Computed values

Q: What does r2SCAN meta-GGA give for RbKCl2F12 in R-3 (+2% biaxial strain in the (11-20) plane)?
A: The cell volume per atom is 14.8 Å^3/atom.

Task: estimate the rev-vdW-DF2 result for F3NS in Pnma, #62 (under an applied pressure of 2 GPa).
Answer: hole conductivity effective mass (directional harmonic mean) 2.395 m_e

Task: estimate the rVV10 result for C16H24Cl2N2O4 in P-1, #2 (under biaxial strain of +1% in the (001) plane).
Answer: cell volume per atom 8.6 Å^3/atom
When unstrained C16H24Cl2N2O4 (P-1) is measured, the volume is 8.71 Å³/atom (100 K, diffraction).

Task: estimate the N12-SX result for SrAgAl3Ga3 intermetallic in P4mm, #99 (under biaxial strain of -1.5% in the (100) plane).
Answer: D(E) averaged from about 0.2 eV below to about 0.2 eV above E_F 0.192 states/eV per atom

Q: What does HSE06 hybrid DFT give for Ba2HfSTe2Se in Immm (+1.6% biaxial strain in the (010) plane)?
A: The calculated band gap is 0.88 eV.

Q: What does HSE06+D3 give for Mo2Se4Te2W in P3m1, #156 (+3.6% [11-20] uniaxial strain)?
A: The unit cell dimension a is 3.344 Å, the unit-cell parameter c is 20.71 Å, the theoretical density is 7.674 g cm⁻³, the average nearest-neighbor distance is 2.563 Å, the shortest bond length from Te to its first coordination sphere is 2.661 Å and the longest Te–neighbour distance in the first coordination sphere is 2.687 Å.

Q: What does DFT (PBEsol) give for the chromium niobium oxide CrNbO3 in R-3c, #167?
A: The D(E) averaged from about 0.2 eV below to about 0.2 eV above E_F is 0.624 states/eV per atom, the spin polarization ratio near the Fermi energy is 50.03 % and the maximum spin magnetic moment on a single atom is 3.471 μ_B.

Q: What does PET-OMat-S (machine-learned potential) give for La3AuGa5 intermetallic in P-62m, #189?
A: The formation enthalpy is -0.63 eV atom⁻¹.